First-principles data

HSE06 predicts that hexagonal La3CuSiS7 (space group P6_3, No. 173) has a calculated energy band gap of 2.7 eV. AM05 predicts that LaMnGe (space group Pmmn) (spins up-down-up-down) has a total magnetic moment per atom of 0.0 μ_B/atom. r2SCAN gives orthorhombic ordered Ta0.5Nb0.5N (space group Imm2, No. 44) (+2.4% biaxial strain in (001), no Poisson relaxation) a mean nearest-neighbour (NN) spacing of 2.251 Å, a minimum first-shell distance around N of 2.250 Å and a maximum distance from N to its first-shell neighbors of 2.279 Å. rev-vdW-DF2 gives rhombohedral Bi3SbSeTe5 (space group R3m, No. 160) a V/N of 33 A^3/atom. MACE-MPA-0 (machine-learned potential) gives Cs3RbOBr2 (space group Immm) a V/N of 42 A^3/atom. PBEsol gives moganite (SiO2) (space group C2/c) (+1.6% biaxial strain in the (010) plane) an elastic strain energy of 0.727 meV atom⁻¹ and an average of the two in-plane principal stresses (tension taken as positive) of 1.047 GPa. HSE06+D3 gives monoclinic TeSO4 (space group C2/c, No. 15) (at p = 4 GPa) a lattice constant a of 7.296 Å, a b-axis lattice constant of 11.09 Å, a cell length c of 5.114 Å, a crystal density of 3.921 g/cm^3, a mean nearest-neighbour (NN) spacing of 1.667 Å and a minimum first-shell distance around S of 1.434 Å. PBEsol predicts that tetragonal LaCrCl2F4 (space group I4/mmm, No. 139) (+2% isotropic strain within the (001) plane) has a calculated energy band gap of 1.4 eV. In experiments on BaAu2P4 (Fddd) at ambient pressure, the volume is 22.54 Å³/atom (293 K, diffraction). PBEsol gives orthorhombic barium gold phosphide BaAu2P4 (space group Fddd, No. 70) (at p = 2 GPa) a V/N of 21 A^3/atom. SevenNet-0 (machine-learned potential) predicts that tetragonal Mn4Pt4Ni intermetallic (space group I4/mmm, No. 139) (remark: not the ground state) has a ΔEf of -0.2 eV per atom. r2SCAN gives cubic rhenium iron rhodium silicide Re4Fe7RhSi4 (space group P-43m, No. 215) (remark: without LO-TO splitting) a highest optical phonon frequency at Γ of 337 cm⁻¹. PET-OMAD-S (machine-learned potential) gives orthorhombic potassium silver gold bromide K8AgAuBr6 (space group Immm, No. 71) a polycrystalline shear modulus in the Voigt-Reuss-Hill approximation of 7.44 GPa, an E_Hill of 18.89 GPa, a νH of 0.269, an isotropic aggregate VP of 2.728 km/s, a speed of sound (shear waves, polycrystal) of 1.534 km/s and a θD^el of 153.9 K. PET-OMat-S (machine-learned potential) predicts that orthorhombic Cd2SnSTeSe (space group Cmcm, No. 63) (remark: without LO-TO splitting) has a highest optical phonon frequency at Γ of 171 cm⁻¹. PBEsol gives cubic Li9NTe3 (space group Pm-3m, No. 221) a calculated lowest direct bandgap of 1.821 eV. LDA gives Ba3GeS4 (space group P4/mmm) a median energy of optical excitations of 3.703 eV. PBEsol gives rhombohedral indium aluminum sulfide InAlS3 (space group R3c, No. 161) a θD^el of 383.8 K. OFR2 gives monoclinic strontium lead hydride Sr2PbH8 (space group C2/m, No. 12) (remark: doubtful: it includes the strain energy of another functional's geometry) a ΔEf of 0.0 eV per atom. SevenNet-l3i5 (machine-learned potential) gives monoclinic Mo4Mn5CrFe2 intermetallic (space group C2/m, No. 12) a polycrystalline shear modulus in the Voigt-Reuss-Hill approximation of 75.92 GPa, an E_Hill of 202.9 GPa, a νH of 0.337, an isotropic aggregate VP of 5.798 km/s, a speed of sound (shear waves, polycrystal) of 2.877 km/s and a θD^el of 415.3 K. PET-MAD-S 1.6 (machine-learned potential) gives orthorhombic indium gold aluminum antimonide In3AuAl2Sb6 (space group Pmm2, No. 25) a bulk modulus K of 48 GPa. HLE17 gives monoclinic Cd5HgS3Te3 (space group Cm, No. 8) (-0.8% isotropic strain within the (001) plane) (remark: doubtful) a direction-averaged hole mass mh (harmonic mean) of 0.352 mₑ. TASK predicts that cubic CaSiO3 perovskite (space group Pm-3m) (-3% uniaxial strain along [001]) has a conduction-band effective mass of 0.66 mₑ. r2SCAN+D3(BJ) predicts that tetragonal osmium oxide OsO4 (space group I-42m, No. 121) (at p = 1 GPa) has a conduction-band effective mass of 1.79 mₑ. HSE06 gives monoclinic Ag2CdSnTeS2Se (space group Cm, No. 8) a lattice constant a of 8.636 Å, a b-axis lattice constant of 8.306 Å, a cell length c of 7.519 Å, a crystal density of 5.369 g/cm^3, a mean nearest-neighbour (NN) spacing of 2.539 Å and a conventional unit-cell parameter β of 124.6 deg. HSE12s predicts that Co2ZrSi2 (space group I4/mmm) has a calculated energy band gap of 0.0 eV.